Zn2HfZrN4 (space group #10) by HSE06 => atomic volume 11.2 Å3/atom
C10H12P2O8S2 (space group P-1) by rVV10 => atomic volume 11.3 Å3/atom
B2 RuGa (space group Pm-3m), -1.5% biaxial strain in the (001) plane by TM => atomic volume 13.3 Å3/atom [observed: unstrained RuGa (Pm-3m): volume = 13.64 Å³/atom (diffraction)]
CaIrPb2 (space group #63), under biaxial strain of +1% in the (001) plane by HSE06 => atomic volume 24.3 Å3/atom
MgLuNi2P2 (space group #164) by SevenNet-l3i5 (machine-learned potential) => atomic volume 15.5 Å3/atom
RuFe2ZnC (space group #123), at 15 GPa by BLYP => atomic volume 11.4 Å3/atom
ZnCu3O4 (space group #223) by r2SCAN => atomic volume 10.0 Å3/atom
Hf2Ir2Co2InGa (space group #115), under biaxial strain of +2% in the (001) plane by PET-OMat-S (machine-learned potential) => atomic volume 16.4 Å3/atom